AlLuN4Sc2 (I-4m2) | r²SCAN | cell volume per atom 11.3 Å3/atom
CP2Ta3 (Amm2) | PBEsol | cell volume per atom 15.5 Å3/atom
Mg2SSe (R-3m), biaxially strained by +2.4% in the (11-20) plane | LDA | cell volume per atom 18.9 Å3/atom
Zr2TiSiO8 (I-4) | rigid-ion Morse (force field) (remark: without LO-TO splitting) | top zone-centre optical mode 886 1/cm
Cu2GaScO4 (P-3m1) | PBEsol | incompressibility 154 GPa
SiTi (Cmmm), biaxially strained by -0.5% in the (010) plane | optB86b-vdW (remark: without LO-TO splitting) | top zone-centre optical mode 363 1/cm
BLiO2 (P2_1/c), [001] axis strained uniaxially by -0.75% | CHGNet 0.3.0 (machine-learned potential) (remark: doubtful: it relaxed to a cell whose proportions differ from the given one's by over 8%) | strain energy 0.028 meV atom⁻¹ | σ (uniaxial, tension positive) -0.139 GPa
AlGa5Se6, two-dimensional crystal, biaxial strain ε_∥ = -1.5% | PBE (remark: doubtful) | ionization potential 5.84 eV
AgAuCu2 (P3m1) | MACE-MPA-0 (machine-learned potential) | Voigt–Reuss–Hill shear modulus 32.13 GPa | Hill-averaged Young's modulus 88.08 GPa | elastic modulus C11 166.5 GPa | elastic modulus C12 105.5 GPa | elastic modulus C13 77.75 GPa | elastic modulus C33 170.2 GPa
Al3NRh (Pm-3m), with the lattice vectors of Fe3RhN | LDA | density of electronic states g(E) within roughly 0.2 eV on either side of the Fermi level 0.272 states/eV per atom | Voigt–Reuss–Hill shear modulus 99.71 GPa | Hill-averaged Young's modulus 272.5 GPa | elastic modulus C11 432.9 GPa | elastic modulus C12 294.0 GPa | elastic modulus C44 127.1 GPa
ferruccite (BF4Na) (Cmcm), biaxially strained by -1% in the (001) plane | PBE (remark: without LO-TO splitting) | top zone-centre optical mode 1065 1/cm
HfN3NbV (Imm2) | PET-MAD-S 1.6 (machine-learned potential) | ΔE_f -1.41 eV per atom
Al4Ni3Pt (R3), [0001] axis strained uniaxially by +0.5% | PBEsol | unit cell dimension a 6.572 Å | lattice parameter c 8.146 Å | ρ 7.832 g/cm³ | average distance from each atom to its closest neighbor 2.422 Å | shortest center-to-vertex distance in the Ni coordination polyhedron 2.412 Å | first-shell Ni bond distance (max.) 2.900 Å
Sn2Si4C3Ge3 (P3m1) | LAK (remark: doubtful: it includes the strain energy of another functional's geometry) | ΔE_f 0.47 eV per atom
HfTi3O8 (C2/m), +1.5% uniaxial strain along [010] | PBE (remark: doubtful) | electron effective mass 0.91 m_e
rocksalt PbS | WC | calculated smallest valence-to-conduction band gap at the same k-point 0.378 eV; vs experiment: smallest direct gap 0.41 eV (rocksalt, 300 K, direct)
antifluorite GeMg2 (Fm-3m) | r²SCAN | melting temperature 1461 K; vs experiment: melting point 1388 K
HfO6Pb2Ti (Fm-3m), biaxially strained by +2% in the (001) plane | PBE | calculated smallest valence-to-conduction band gap at the same k-point 2.275 eV
B20 NiSi, biaxially strained by +1.2% in the (001) plane | PBEsol | density of electronic states g(E) within roughly 0.2 eV on either side of the Fermi level 0.330 states/eV per atom | strain energy 1.526 meV atom⁻¹ | direction-averaged in-plane stress σ_ip (positive for tension) 1.929 GPa
AlGaO6Sc2 (R3), (0001) plane strained biaxially by +2.4%, remaining dimensions unchanged | HSE06 | calculated smallest valence-to-conduction band gap at the same k-point 5.898 eV
CaF2-type CoSi2, biaxially strained by -1.2% in the (001) plane | GFN1-xTB (tight binding) (remark: without LO-TO splitting) | top zone-centre optical mode 347 1/cm
B1 AlN | PBE | Voigt–Reuss–Hill shear modulus 218.4 GPa | Hill-averaged Young's modulus 505.2 GPa | elastic modulus C11 413.8 GPa | elastic modulus C12 161.2 GPa | elastic modulus C44 315.1 GPa; vs experiment: AlN (P63mc): shear modulus 127 GPa (typical polycrystalline ceramic, density 3.23 g/cm3), Young's modulus 345 GPa (bulk value)
GaS, two-dimensional crystal | HSE06 | calculated smallest valence-to-conduction band gap at the same k-point 3.446 eV
Heusler MnCo2Sb (Fm-3m) | PBE | cell volume per atom 13.6 Å3/atom
Ti2NbGe6 (C222), -3% biaxial strain in the (010) plane, other dimensions held | PBEsol | density of electronic states g(E) within roughly 0.2 eV on either side of the Fermi level 0.323 states/eV per atom
NaGaTe2 (I4/mcm) | LDA (remark: doubtful) | Voigt–Reuss–Hill shear modulus 9.41 GPa | Hill-averaged Young's modulus 25.45 GPa | elastic modulus C11 34.34 GPa | elastic modulus C12 31.98 GPa | elastic modulus C13 12.30 GPa | elastic modulus C33 80.94 GPa
InPd2Sr2 (C2/c), [001] axis strained uniaxially by +0.8% | r²SCAN | first-shell Sr bond distance (max.) 3.888 Å
KCdSb (P4/nmm), -0.75% uniaxial strain along [110] | AM05 (remark: doubtful) | lowest optical phonon frequency at Γ (imaginary shown as negative) 35.26 1/cm
HfTiSi2 (Pmc21) | PBE | cell volume per atom 16.1 Å3/atom
CGeSn2 (P3m1) | revPBE | calculated VBM–CBM gap 0.00 eV
MnP2V (Pmn2_1) | RPBE | calculated VBM–CBM gap 0.00 eV
Sn4GeS3Te2 (R3m) | PBE | unit cell dimension a 4.226 Å | lattice parameter c 52.68 Å | ρ 5.495 g/cm³ | average distance from each atom to its closest neighbor 2.897 Å